Simulation summary

HSE06 run on LaAlTa₂O₈ in No. 8 finished: calculated max. energy gap near E_F = 4.980 eV, calculated HOMO-LUMO energy gap ΔE_HL = 4.980 eV
r²SCAN run on FePt₃Ga (100) surface in No. 15, slab thickness = 6.5 Å (remark: doubtful) finished: spin polarization near E_F = -12.60 %
PBEsol run on Nb₂MoCN₂ in No. 156, Hf at the Nb position (Hf_{Nb}) (next to 3 C and 3 N), 1-in-8 replacement finished: density of electronic states g(E) within roughly 0.4 eV on either side of the Fermi level = 0.266 states/eV per atom
PBEsol run on K₂TeI₂Br₂ in No. 69 finished: harmonic average of the effective mass of holes over crystal directions = 1.671 m_e, modulus of rigidity (Hill average) = 5.07 GPa, E_Hill = 13.18 GPa, highest Gamma-point phonon wavenumber of the calculated cell = 162.8 cm^-1, energy relative to the composition-weighted average of K₂TeI₄ and K₂TeBr₄ in their I4/mmm forms = -4.372 meV atom⁻¹, polycrystalline Poisson's ratio ν (Hill average) = 0.299
HSE06 run on NaLiTe in No. 189, Bi at the Te position (Bi_{Te}) (next to 6 Li and 3 Na), 11.1% Bi doping finished: calculated HOMO-LUMO energy gap ΔE_HL = 0.000 eV
r²SCAN+D3(BJ)-ATM run on K₂RuCl₄Br₂ (101) surface in No. 139, slab thickness = 11.4 Å finished: largest on-site spin moment = 1.466 μB
BLYP run on Sr₂Ni₃Pd₃Sn in No. 1 finished: density of electronic states g(E) within roughly 0.4 eV on either side of the Fermi level = 0.904 states/eV per atom, energy relative to the composition-weighted average of Sr₂Pd₆Sn and Sr₂Ni₆Sn in their C2/m forms = 15.47 meV atom⁻¹
HSE06 run on Ti₂NiAl₃, (10-10) thin film, thickness ≈ 9 Å, indices referred to the ordered cell, Si substituted for the outermost Al finished: net spin moment = 0.41 μ_B/atom
SOGGA11 run on Ni₅CuGe₂ in No. 55, Si at the Ge position (Si_{Ge}), 1-in-8 replacement (remark: doubtful: it includes the strain energy of another functional's geometry) finished: ΔE_sub = -0.09 eV
r²SCAN run on ScAu₂Zn₂Ga (11-20) surface in No. 164, slab thickness = 8.9 Å finished: electron work function = 4.27 eV
PBEsol+D3 run on Zn₂CdO₃ (100) surface in No. 36, slab thickness = 10.1 Å finished: IP = 6.29 eV
PBEsol run on monoclinic Gd2O3 in C2/m, Lu substituting for Gd (site 1 of 3), 1 in 12 finished: a-axis length = 13.93 Å, b-axis lattice constant = 3.532 Å, cell length c = 8.666 Å, ⟨d_NN⟩ (dopant site, 7-fold coordination) = 2.346 Å, change in average atomic volume = -0.923 %
HSE06 run on HfW₂TiO₈ in No. 44, neutral Hf on the W site (Hf_{W}) (site 1 of 2), cell size N_atoms = 36 finished: density of electronic states g(E) within roughly 0.4 eV on either side of the Fermi level = 0.166 states/eV per atom
N12 run on hexagonal LaBr₃, O at the Br position (O_{Br}), 5.56% O doping finished: calculated max. energy gap near E_F = 2.323 eV, calculated HOMO-LUMO energy gap ΔE_HL = 0.000 eV; vs expt.: undoped LaBr3 (P63/m): band gap 5.9 eV
MACE-MPA-0 (machine-learned potential) run on Y6ScGaN8 in R-3m, neutral Y vacancy (site 3 of 3), 48-atom cell, from the pure elements finished: ΔE_f = 6.73 eV
HSE06 run on AuCrTe₂ (10-10) surface in No. 166, slab thickness = 10.3 Å finished: calculated energy band gap = 0.00 eV
PBEsol run on TaMnTe₂, 2D sheet finished: density of electronic states g(E) within roughly 0.4 eV on either side of the Fermi level = 0.690 states/eV per atom, spin polarization near E_F = 13.36 %, largest on-site spin moment = 0.528 μB
r²SCAN run on NbPd₆Zn in No. 123 finished: V/N = 14.9 Å^3/atom
r²SCAN run on Co8NiPt2 in Cm finished: net spin moment = 1.50 μ_B/atom
PET-MAD-S 1.6 (machine-learned potential) run on SrPdIn in P-62m, (10-10) surface, 6.5 Å film finished: surface energy γ = 0.83 J m-2
PET-OMat-S (machine-learned potential) run on MgHfIr2 in Fm-3m finished: V/N = 16.3 Å^3/atom
r²SCAN+SOC run on MgHfZn₁₁ in No. 2, Li at the Zn position (Li_{Zn}) (site 5 of 7), 1-in-22 replacement (remark: doubtful: it includes the strain energy of another functional's geometry) finished: ΔE_sub = -0.20 eV
MVS run on YTi2Ir2 in I4/mmm, (100) surface, 6.3 Å film finished: density of electronic states g(E) within roughly 0.2 eV on either side of the Fermi level = 1.057 states/eV per atom
LDA run on Nb3Si5C8 in P3m1, N substituting for C (site 4 of 8), 12.5% N finished: density of electronic states g(E) within roughly 0.4 eV on either side of the Fermi level = 0.420 states/eV per atom
SevenNet-l3i5 (machine-learned potential) run on BaTiO3 in Pm, neutral Ba vacancy, 30-atom cell, from the pure elements finished: ΔE_f = 8.46 eV
PBEsol run on VMnFeCo in F-43m, (110) surface, 6.0 Å film (remark: doubtful) finished: density of electronic states g(E) within roughly 0.2 eV on either side of the Fermi level = 0.817 states/eV per atom, spin polarization near E_F = -26.19 %, largest on-site spin moment = 2.772 μB
r²SCAN run on WCrO₄ in No. 65, Sb at the W position (Sb_{W}), 1-in-4 replacement (remark: not the ground state) finished: largest on-site spin moment = 2.591 μB
optB88-vdW run on AgCu₄Al₂, (100) thin film, thickness ≈ 8 Å, indices referred to the ordered cell, Rh substituted for the outermost Ag finished: density of electronic states g(E) within roughly 0.2 eV on either side of the Fermi level = 0.360 states/eV per atom
r²SCAN run on MoCr₈ (101) surface in No. 139, slab thickness = 8.1 Å finished: surface energy γ = 3.67 J m-2
PBEsol+DMFT run on delta-Al₃Ni₂ (11-20) surface in No. 164, slab thickness = 4.0 Å finished: calculated energy band gap = 0.00 eV
optB88-vdW run on CsRb₂MgBr₅ in No. 71, neutral vacant Br site (Va_{Br}) (next to 2 Mg), relative to the pure elements, supercell of 36 atoms (remark: doubtful: it includes the strain energy of another functional's geometry) finished: ΔE_f = 4.51 eV
PET-OMAD-S (machine-learned potential) run on La₃BiSe₂ in No. 164, Te at the Se position (Te_{Se}), 1-in-8 replacement finished: ΔE_sub = 0.99 eV